Compound	Space group	Method	Modulus of rigidity [GPa]	Young's modulus (Y) [GPa]	Poisson ratio (ν)	ρ [g/cm³]	Inverse volume compressibility [GPa]	Elastic anisotropy index Aᵁ	expt.
Sc$_{2}$ZrZn$_{9}$	R$\bar{3}$m, #166	r²SCAN	55.2	140	0.27	6.68	101	0.14	-
Pr$_{3}$Os	Pnma, #62	r²SCAN	18.4	49.0	0.33	8.36	48.3	0.70	-
La2PtO4	Cmce	r²SCAN	30.5	85.3	0.40	8.35	137	14	-
orthorhombic SrCeO$_{3}$	-	r²SCAN	54.4	142	0.31	5.74	123	0.04	density = 5.81 g/cm³ (orthorhombic perovskite, 298 K, theoretical density from lattice parameters, X-ray diffraction), bulk modulus = 110.1 GPa (orthorhombic perovskite (Pbnm), powder, equation of state)
Ni$_{2}$CuGe$_{4}$	R$\bar{3}$m, #166	r²SCAN	47.5	126	0.33	7.57	121	0.24	-
CuV$_{2}$Se$_{2}$S$_{2}$	F$\bar{4}$3m, #216	r²SCAN	37.8	99.6	0.32	5.01	90.6	0.15	-
RbC$_{4}$O$_{2}$N$_{2}$H$_{3}$S	C2/m, #12	r²SCAN	6.9	18.4	0.33	2.25	14.0	18	-
CsTiI$_{3}$	C2/c, #15	r2SCAN+U+rVV10	5.6	15.0	0.34	4.68	15.6	4.6	-
TaRuRhGe	I$\bar{4}$m2, #119	r²SCAN	66.7	184	0.38	12.9	253	3.2	-
Ba$_{3}$GeS$_{5}$	I4/mcm, #140	r2SCAN+rVV10	26.4	66.1	0.25	4.40	43.8	0.58	Ba3GeS5 (orthorhombic, Pnma): density = 4.329 g/cm³ (single crystal, calculated from lattice parameters, X-ray)
Pd3Cu7	C2/m	r²SCAN	53.6	145	0.36	10.1	170	1.8	-
ScHf$_{2}$P	Cmcm, #63	r²SCAN	66.0	167	0.26	9.19	117	0.42	-
BiRhSbO$_{6}$	P$\bar{3}$1c, #163	r²SCAN	62.3	160	0.29	7.49	115	0.79	-
MgNb2Se4	C2/m	r²SCAN	41.0	104	0.27	5.98	73.6	0.51	-
SrZn$_{11}$	I4$_{1}$/amd, #141	r²SCAN	58.3	141	0.21	7.02	81.6	0.01	-
Ge$_{3}$TeSe$_{2}$	P2$_{1}$/m, #11	r2SCAN+rVV10	15.9	40.3	0.27	5.62	26.7	2.6	-
BaHg	Pm$\bar{3}$m, #221	r²SCAN	14.7	37.4	0.27	7.77	26.9	0.05	-
CdSn$_{2}$F$_{6}$·6H$_{2}$O	P$\bar{1}$, #2	r2SCAN+rVV10	5.4	14.6	0.35	3.19	15.4	2.8	-
RhSbAs	P2$_{1}$/c, #14	r²SCAN	81.1	202	0.24	8.41	130	0.56	density = 8.55 g/cm³ (arsenopyrite, 298 K)
YSc$_{2}$Al$_{3}$	P4/mmm, #123	r²SCAN	44.1	111	0.25	3.50	75.1	4.7	-
MgRh$_{4}$Zn$_{2}$Ge	P4/mmm, #123	r²SCAN	90.2	232	0.29	9.75	183	0.09	-
CaLa$_{2}$HfO$_{6}$	P2$_{1}$/c, #14	r²SCAN	67.5	175	0.29	6.79	141	0.14	-
Ca$_{3}$Ni$_{4}$Si$_{4}$N$_{3}$	I4/mmm, #139	r²SCAN	61.4	159	0.30	4.38	129	0.86	-
YFe$_{2}$Si$_{2}$B	P4/mmm, #123	r²SCAN	82.4	208	0.26	5.49	147	1.3	-